Calculated properties

With r2SCAN, we obtain for PSi2U7 (space group Cm) (remark: the magnetic order is undecided) a highest magnetic moment on any atom of 2.36 μB, a saturation magnetic polarisation Js of 0.31 T, a modulus of the electron spin polarization P(EF) of 3 % and an E(lowest non-FM order) − E(FM) of 1 meV per magnetic atom.
Calculations on Np2Pt3Si4 (space group Cmcm) with PBEsol yield a heat of formation of -0.6 eV per atom.
With r2SCAN, we obtain for B2Ba2CrO6 (space group C2/m) a highest magnetic moment on any atom of 2.99 μB, a saturation magnetic polarisation Js of 0.00 T and an E(lowest non-FM order) − E(FM) of -4 meV per magnetic atom.
With r2SCAN, we obtain for BFeO4Pb (space group Pnma) a computed smallest direct gap of 1.58 eV.
Calculations on Cu2Li4S3 (space group Cmcm) with DD-r2SCANH with spin-orbit coupling yield an Eg^dir − Eg (DD-r2SCANH) of 0.16 eV.
Calculations on strontium gallium tantalate (space group R-3) with r2SCAN yield a ρ_calc of 7.07 g cm⁻³, an energy above the convex hull of competing phases of -35 meV/atom and an E_coh of 6.19 eV per atom.
Calculations on CaCl4Mn (space group Fdd2) with r2SCAN+U yield a heat of formation of -2.2 eV per atom.
With r2SCAN, we obtain for CsLiPb2 (space group Fd-3m) a magnetic moment per atom of 0.0 μB per atom.
With r2SCAN, we obtain for F4Li2Pd (space group P21/c) a highest magnetic moment on any atom of 1.37 μB, a saturation magnetic polarisation Js of 0.00 T and an E(lowest non-FM order) − E(FM) of -60.6 meV per magnetic atom.
As measured, RbBr (Fm-3m) has a volume of 40.65 Å³/atom (diffraction). With a learned potential, at 300 K with vibrations, on a structure that the potential relaxed and DFT didn't, we obtain for B1 rubidium bromide a vibrationally corrected equilibrium volume at 300 K (machine learning interatomic potential) of 40.80 Å³ per atom.
With r2SCAN, we obtain for YScPt2 (space group P21/m) an atomic volume of 20 Å³ per atom.
With PBE, we obtain for BCoFe2 (space group Pnma) a highest magnetic moment on any atom of 1.98 μB, a saturation magnetic polarisation Js of 1.56 T, a modulus of the electron spin polarization P(EF) of 41 % and an E(lowest non-FM order) − E(FM) of 75 meV per magnetic atom.
With PBEsol, we obtain for FeHfMn (space group Imma) an atomic volume of 14 Å³ per atom.
With r2SCAN, we obtain for Be5N4Zn (space group P3m1) an atomic volume of 7 Å³ per atom.
Calculations on Sr3NbN3 (space group Cmcm) with HSE06 yield a computed smallest direct gap of 1.69 eV.
With r2SCAN, we obtain for Cs2Pt (space group P63/mmc) a heat of formation of -0.1 eV per atom.
With r2SCAN, we obtain for Mg2N2Zn (space group C2/c) an optical dielectric constant calculated with r2SCAN of 6.11.
Calculations on Lu5Cr3O12 (space group P21/c) with r2SCAN+U yield a computed band-gap energy of 2.9 eV.
Calculations on Fe5Nb2O12 (space group R3) with r2SCAN+rVV10 yield a highest magnetic moment on any atom of 3.78 μB and an E(lowest non-FM order) − E(FM) of -144.4 meV per magnetic atom.
With r2SCAN, we obtain for GdNb3Te6 (space group Cm) (remark: the magnetic order is undecided) a highest magnetic moment on any atom of 7.02 μB, a saturation magnetic polarisation Js of 0.00 T and an E(lowest non-FM order) − E(FM) of 0.0 meV per magnetic atom.
Calculations on mercurous oxide (space group P2/c) with r2SCAN+rVV10 yield a heat of formation of -0.3 eV per atom.
Experimentally, Ag2S4SiSr (I-42m) has a band gap of 2.08 eV (tetragonal Ag2BaGeS4 type, powder, diffuse reflectance). With DD-RSH-CAM with spin-orbit coupling, we obtain for Ag2S4SiSr (space group I-42m) a computed band-gap energy of 2.3 eV.
Calculations on AcFTe (space group P4/nmm) with r2SCAN+rVV10 yield an atomic volume of 26 Å³ per atom.
With r2SCAN, we obtain for CsO8P2Sb (space group P-3) a magnetic moment per atom of 0.0 μB per atom.
With r2SCAN, we obtain for EuPdAs (space group P63/mmc) a heat of formation of -1.2 eV per atom.
With an independent-particle absorption spectrum (r2SCAN+rVV10, shifted to HSE06's gap), we obtain for BBa2SbSe5 (space group C2) (gap: HSE06, wavelength: 589, thickness: 500) a computed absorption onset relative to the band gap of 0.34 eV, a polarization-dependent absorption edge shift of 0.19 eV, an absorption coefficient at 589 nm of 0.00 per μm, a maximum theoretical power conversion efficiency (PCE) of a solar absorber layer 500 nm thick of 10.4 %, a refractive index at a wavelength of 589 nm of 2.63 and a birefringence at a wavelength of 589 nm of 0.358.
Calculations on (C4H4N2)(CNBr)2 (space group C2/m) with r2SCAN+D4 yield a ρ_calc of 2.08 g cm⁻³ and an energy above the convex hull of competing phases of 459 meV/atom.
With r2SCAN, we obtain for GeLaLi2 (space group Fm-3m) a heat of formation of -0.4 eV per atom.
Calculations on Cs2P4O11 (space group C2) with r2SCAN yield a ρ_calc of 3.00 g cm⁻³, an energy above the convex hull of competing phases of -8 meV/atom and an E_coh of 5.04 eV per atom.
Calculations on rubidium hexafluorocobaltate(III) (space group C2/m) with r2SCAN+U yield a heat of formation of -2.7 eV per atom.
As measured, KCl (Fm-3m) has a formation enthalpy of -106 kcal/mol, or -2.3 eV/atom. With r2SCAN0, we obtain for potassium chloride a heat of formation of -2.3 eV per atom.
Calculations on Ga2Ni2Sr (space group I4/mmm) with r2SCAN yield a heat of formation of -0.4 eV per atom.